Simulation summary

With TM, we obtain for In3Rh3Nb3LiNa2 [Imm2] (remark: doubtful) an effective mass of electrons of 0.23 mₑ. Calculations on the (100) surface of HfNb2Sn [P21/m] (8.5 Å film) with r²SCAN yield a workfunction of 3.84 eV. With r²SCAN, we obtain for the (0001) face of In7Mg2 [P-31m] (21.9 Å thick film) a mean nearest-neighbour distance of 3.115 Å, a film thickness (nucleus to nucleus) of 19.31 Å and a shortest interatomic distance of 3.053 Å. Calculations on a bismuth-on-iron substitution (BiFe) in L12 Fe3Ge (16.7% Bi doping) with SCAN yield a DOS within ~0.4 eV of E_F of 0.617 states/eV per atom, a spin polarisation of the electronic states near the Fermi level of -47.73 %, a total spin moment m_s of the cell of 12.9 μB and a maximum local spin moment of 2.860 μB. With revTPSS, we obtain for a hafnium-on-cobalt substitution (HfCo) in Sn2Co [I4/mcm] (site fraction 1/8) a DOS within ~0.4 eV of E_F of 0.593 states/eV per atom. With r²SCAN, we obtain for PdLaMg2 [Cmcm] an atomic volume of 23.8 Å³/atom. With r²SCAN+rVV10, we obtain for the (11-20) face of NiPtF2 [R-3m] (4.2 Å thick film) a magnetic moment per atom of 0.57 Bohr magnetons per atom. With r²SCAN, we obtain for the (100) surface of Hf2ZrNbN4 [I-4m2] (4.5 Å film) (remark: doubtful) a workfunction of 2.64 eV. Calculations on the (110) face of Co2La6N [C2/m] (3.7 Å thick film) with r²SCAN yield a workfunction of 2.30 eV. With r²SCAN+rVV10, we obtain for a neutral tellurium vacancy (Vac_Te) (site 3 of 4) in VMo3Se4Te4 [P1] (supercell size: 24 atoms) an avg. 1NN radial relaxation around the defect (+ outward, − inward) of -0.073 Å and a maximum host-atom displacement Δr_max of 0.108 Å. Calculations on a neutral aluminum vacancy (VAl) (14-fold site) in Al8Mn4Ca [Immm] (26-atom cell, chemical potentials of the pure elements) with LDA (remark: doubtful: it includes the strain energy of another functional's geometry) yield a defect formation energy of 2.91 eV. Calculations on a neutral oxygen vacancy (VO) (site 1 of 4) in CuPdP2O7 [C2] (33-atom cell, chemical potentials of the pure elements) with BEEF-vdW (remark: not the ground state; doubtful: it includes the strain energy of another functional's geometry) yield a defect formation energy of 3.52 eV. With GGA-PBEsol, we obtain for a bismuth-on-niobium substitution (BiNb) in NbPbF6 [Fm-3m] (site fraction 1/4) a ΔE_sub of 1.25 eV. Calculations on Ir substituting for Co (site 4 of 5) in RuCo5 [P-3m1] (10% Ir) with r²SCAN yield a DOS within ~0.4 eV of E_F of 0.903 states/eV per atom, a spin polarisation of the electronic states near the Fermi level of -43.39 %, a total spin moment m_s of the cell of 16.58 μB and a maximum local spin moment of 1.991 μB. Calculations on HfTlS2Cl [P2_1/m] with GGA-PBEsol yield a formation energy per atom of -1.35 eV per atom. Calculations on Pt2Pd4Ge3 [Amm2] with r²SCAN yield a mass per unit volume of 12.51 g/cm3, a mean nearest-neighbour distance of 2.514 Å, a lattice parameter a of 3.631 Å, a lattice constant b of 11.45 Å, a cell parameter along the c axis of 6.599 Å and an average bond length from Pt to its 10 closest atoms of 2.756 Å. Calculations on GdAl2Si2 [P-3m1] with EV93 yield a DOS within ~0.2 eV of E_F of 0.381 states/eV per atom, a spin polarisation of the electronic states near the Fermi level of -9.59 % and a maximum local spin moment of 6.782 μB. With PBEsol+D3(BJ), we obtain for the (110) face of Bi2Mg2Sr [C2/m] (9.0 Å thick film) an IP of 4.39 eV. Calculations on an antimony-on-cadmium substitution (SbCd) in CdCu2SiS2Se2 [C2] (site fraction 1/4) with RS-DDH yield a computed electronic gap between occupied and empty levels of 0.000 eV. Calculations on an yttrium-on-tin substitution (YSn) in columbite-type SnO2 (site fraction 1/8) with HISS yield a computed max. energy gap near E_F of 3.009 eV, a computed electronic gap between occupied and empty levels of 0.615 eV, a total spin moment m_s of the cell of 1 μB and a maximum local spin moment of 0.440 μB. In the lab, SnO2 (Pbcn) shows a band gap of 3.74 eV (film, optical transmission). With HISS, we obtain for the (10-10) face of Zn3Au2PdZr3 [P-62m] (6.4 Å thick film) a computed E_g of 0.00 eV. Calculations on a neutral In vacancy (site 3 of 4) in In6N5As [Cm] (36-atom cell, from the pure elements) with r²SCAN+D3(BJ)-ATM+SOC (remark: doubtful: it includes the strain energy of another functional's geometry) yield a defect formation energy of 2.47 eV. Calculations on a zirconium-on-calcium substitution (ZrCa) in Zn3RuCa2 [R-3m] (site fraction 1/8) with BEEF-vdW yield a ΔE_sub of 0.21 eV. Calculations on a zinc-on-indium substitution (ZnIn) in AlInSc2C [P4/mmm] (25% Zn doping) with r²SCAN yield a DOS within ~0.4 eV of E_F of 0.301 states/eV per atom.